We ran optB88-vdW on TaMo3Rh2Co2 (#42) (remark: doubtful: it includes the strain energy of another functional's geometry) and found that its heat of formation is -0.14 eV atom⁻¹.
We ran DFT (r2SCAN) on PtIn2SnO6 (#146) and found that its heat of formation is -1.28 eV atom⁻¹.
We ran DFT (PBEsol) on Cs2IrCl4IBr (#107) and found that its magnetic moment per atom is 0.10 Bohr magnetons per atom.
When Ca2PdAu3In2 (P3m1) (at 2 GPa) is calculated with DFT (r2SCAN), the volume strain ε_V is -2.394 %.
When Sc3Mn2Ag (#123) is calculated with hybrid DFT (HSE06) (remark: doubtful: it relaxed to a cell whose proportions differ from the given one's by over 8%), the DOS near E_F (about ±0.2 eV) is 0.635 states/eV per atom, the spin polarization around the Fermi energy is -7.89 % and the largest single-site spin moment (m_max) is 4.429 μ_B.
When tetragonal CaTiO3 (I4/mcm) (+0.75% uniaxial strain along [110]) is calculated with AM05, the calculated smallest valence-to-conduction band gap at the same k-point is 2.253 eV. As measured, unstrained CaTiO3 (orthorhombic perovskite, Pnma) has a smallest direct gap of 3.5 eV (Gamma-Gamma, approximate).
When cubic BaFeO3 (uniaxial [001] strain of +2.4%, laterally clamped) is calculated with DFT (PBEsol), the magnetic moment per atom is 0.71 Bohr magnetons per atom. In experiments on unstrained BaFeO3 (cubic perovskite, Pm-3m), the saturation moment per atom is 0.7 μB (powder, in a saturating field, magnetisation).
When B4NP2Sb (Pm) is calculated with DFT (r2SCAN), the DOS near E_F (about ±0.2 eV) is 0.059 states/eV per atom.